AlB3N4 (space group No. 44) by PBE+D3(BJ) => mean atomic volume 10.0 Å³ per atom
ordered SnCd0.5Zn0.5O2 (space group No. 123) by WC => DOS within ~0.2 eV of E_F 0.175 states/eV per atom
FeSi-type RuGe, (001)-plane biaxial strain: -1.5% by GGA-PBEsol => D_calc 10.38 g/cc, mean NN distance 2.443 Å, shortest Ge–neighbor distance in the first coordination shell 2.443 Å, maximum first-shell Ge–neighbour separation r_max 3.018 Å, out-of-plane strain normal to (001) 1.841 %
ordered WSe1.75Te0.25 (space group No. 6), (001)-plane biaxial strain: -1.6% by GFN1-xTB (tight binding) (remark: doubtful: it relaxed to a cell whose proportions differ from the given one's by over 8%) => calculated direct band gap 1.171 eV
NiPt2Co (space group No. 65), (010)-plane biaxial strain: +1% by GGA-PBE => DOS within ~0.2 eV of E_F 1.295 states/eV per atom, mean Fermi speed 2.884 10⁵ m/s, spin polarization near the Fermi level -66.41 %, largest atomic spin magnetic moment 1.966 μ_B, ΔE vs. the undeformed cell 2.180 meV per atom, mean in-plane stress (negative in compression) 2.403 GPa
Al4Cu3Ag2Ni3 (space group No. 156) by MACE-MPA-0 (machine-learned potential) => bulk modulus K 118 GPa
GaTe (space group P63mc) by HSE06@PBE => calculated direct band gap 1.085 eV; vs experiment: GaTe (P63/mmc): smallest direct gap = 1.45 eV (film, optical transmission)
ordered Ge1.5Si1.5N4 (space group No. 6), uniaxial [001] strain of +1% by GGA-PBEsol => direction-averaged hole mass m_h (harmonic mean) 1.259 m0, ΔE vs. the undeformed cell 0.758 meV per atom, uniaxial tensile stress (negative in compression) 2.427 GPa
Mo2WSi6 (space group No. 21), uniaxial [001] strain of -1.6% by GGA-PBEsol => ΔE vs. the undeformed cell 4.251 meV per atom, uniaxial tensile stress (negative in compression) -6.393 GPa
MoO3 (space group No. 40), constrained to the CrO3 lattice by r2SCAN meta-GGA => calculated bandgap energy 2.93 eV; vs experiment: unstrained MoO3 (orthorhombic alpha-MoO3, Pnma): band gap = 3.2 eV
Zr3CN2 (space group No. 164) by GGA-PBE (remark: doubtful) => mean NN distance 2.301 Å, c 8.016 Å
TiSnS2Se2, sheet by DFT-LDA => ΔE_f -0.74 eV/atom